Computed values

compound & space group & case & method & remark & result & observed \\
\hline
CuC$_2$N$_2$O$_2$ & P$\bar{1}$, No. 2 & - & HSE06+D3(BJ) & not the ground state & largest spin moment on one atom 0.771 μB & - \\
MoInO$_4$ & I4$_1$md, No. 109 & - & HSE12 & - & largest spin moment on one atom 0.604 μB & - \\
CsOsF6 & R-3 & -1.5% uniaxial strain along [1-100] & GAM & - & largest spin moment on one atom 2.206 μB; energy relative to the unstrained cell 0.127 meV/atom; uniaxial stress, positive in tension -0.072 GPa & - \\
Cs$_2$BaMnBr$_6$ & P$\bar{3}$m1, No. 164 & lattice fixed to that of Cs$_2$SrMnBr$_6$ & r2SCAN+rVV10 & - & largest spin moment on one atom 4.600 μB & - \\
Sr$_2$FeCuO$_6$ & R$\bar{3}$, No. 148 & - & hybrid DFT (HSE06) & - & largest spin moment on one atom 2.817 μB & - \\
Ba$_2$CoZnO$_2$Se$_2$ & P3m1, No. 156 & lattice fixed to that of Sr$_2$CoZnO$_2$Se$_2$ & hybrid DFT (HSE06) & - & largest spin moment on one atom 2.434 μB & - \\
NdHI$_2$ & P6$_3$/mmc, No. 194 & +2.25% [11$\bar{2}$0]/[0001] shear strain & HSE06+D3(BJ) & - & largest spin moment on one atom 2.845 μB & - \\
La$_6$IrO$_{12}$ & R$\bar{3}$, No. 148 & ε = +2.4% along [0001], all other strain components zero & hybrid DFT (HSE06) & - & largest spin moment on one atom 1.500 μB; energy relative to the unstrained cell 5.338 meV/atom; uniaxial stress, positive in tension 4.242 GPa & - \\
HfV$_3$S$_3$Se$_5$ & P3m1, No. 156 & lattice fixed to that of HfSn$_3$S$_3$Se$_5$ & HISS & - & largest spin moment on one atom 2.108 μB & - \\
NiRe$_2$O$_8$ & P$\bar{3}$m1, No. 164 & (0001) plane strained biaxially by +3%, remaining dimensions unchanged & mBJ & - & largest spin moment on one atom 1.839 μB & - \\
MnPbO$_3$ & R$\bar{3}$, No. 148 & - & DFT (r2SCAN) & - & largest spin moment on one atom 2.593 μB & - \\
VN$_2$F$_4$ & P$\bar{1}$, No. 2 & - & HSE06+D3(BJ) & - & largest spin moment on one atom 0.824 μB & - \\
NiCN$_2$ & P$\bar{6}$m2, No. 187 & - & hybrid DFT (HSE06) & - & largest spin moment on one atom 1.585 μB & - \\
MnInGaTe$_4$ & I$\bar{4}$, No. 82 & lattice fixed to that of MgInGaTe$_4$ & DFT (r2SCAN) & - & largest spin moment on one atom 4.535 μB & - \\
stannite-type CuMn2InSe4 & I-42m & - & DFT (r2SCAN) & - & largest spin moment on one atom 4.354 μB & - \\
MnAl$_2$Te$_4$ & I$\bar{4}$2m, No. 121 & +2.25% [001]/[110] shear strain & DFT (LDA) & - & largest spin moment on one atom 4.038 μB & - \\
MnPtO$_4$ & P$\bar{1}$, No. 2 & - & vdW-DF-cx & - & largest spin moment on one atom 2.747 μB & - \\
MgMn3STe3 & C2 & - & DFT (LDA) & - & largest spin moment on one atom 3.713 μB & - \\
CuCl$_3$ & C2/m, No. 12 & - & HSE06+D3(BJ) & not the ground state & largest spin moment on one atom 0.826 μB & - \\
FeAuF$_6$ & R$\bar{3}$, No. 148 & (10$\bar{1}$0) plane strained biaxially by +1.6% & N12-SX & - & largest spin moment on one atom 4.144 μB & - \\
NaLi2MoF6 & R-3 & -3% uniaxial strain along [0001] & LC-ωPBE & - & largest spin moment on one atom 2.023 μB; energy relative to the unstrained cell 2.651 meV/atom; uniaxial stress, positive in tension -2.201 GPa & - \\
pyrophanite (MnTiO$_3$) & - & - & vdW-DF-cx & - & largest spin moment on one atom 4.295 μB & ordered moment 4.55 μB (for Mn, at 4.2 K, by neutron diffraction) \\
VSn$_2$I$_6$ & C2/m, No. 12 & - & hybrid DFT (HSE06) & - & largest spin moment on one atom 2.824 μB & - \\
TiNiIrSn & I$\bar{4}$m2, No. 119 & - & LDA+SOC & - & largest spin moment on one atom 0.354 μB; largest orbital moment on one atom, in size 0.028 μB & - \\
MnS & I$\bar{4}$m2, No. 119 & - & DFT (PBEsol) & - & largest spin moment on one atom 3.783 μB & MnS (α, Fm-3m): ordered moment 5 μB (for Mn, low temperature, neutron diffraction) \\
orthorhombic CuGeO3 & Pmma & +0.5% biaxial strain in the (001) plane & HSE06+D3(BJ) & not the ground state & largest spin moment on one atom 0.777 μB; energy relative to the unstrained cell 0.343 meV/atom; mean in-plane stress, positive in tension 0.918 GPa & - \\
PbRuTeO6 & P312 & -1% biaxial strain in the (0001) plane & DFT (r2SCAN) & - & largest spin moment on one atom 1.263 μB; energy relative to the unstrained cell 2.549 meV/atom; mean in-plane stress, positive in tension -2.860 GPa & - \\
MgV2Cl6 & C2/m & - & optPBE-vdW & not the ground state & largest spin moment on one atom 2.637 μB & - \\
VGaF6 & R-3 & +2.25% biaxial strain in the (0001) plane, other dimensions held & HSE12s & - & largest spin moment on one atom 1.680 μB; energy relative to the unstrained cell 1.877 meV/atom; mean in-plane stress, positive in tension 1.058 GPa & - \\
NiGa$_2$S$_4$ & C2/m, No. 12 & - & rVV10 & - & largest spin moment on one atom 1.201 μB & - \\
NiPtF$_6$ & R$\bar{3}$, No. 148 & (10$\bar{1}$0) plane strained biaxially by -0.75% & PBEsol+U & - & largest spin moment on one atom 1.793 μB & - \\
CuAlF$_6$ & R$\bar{3}$, No. 148 & - & PBEsol+D3(BJ) & - & largest spin moment on one atom 1.132 μB & - \\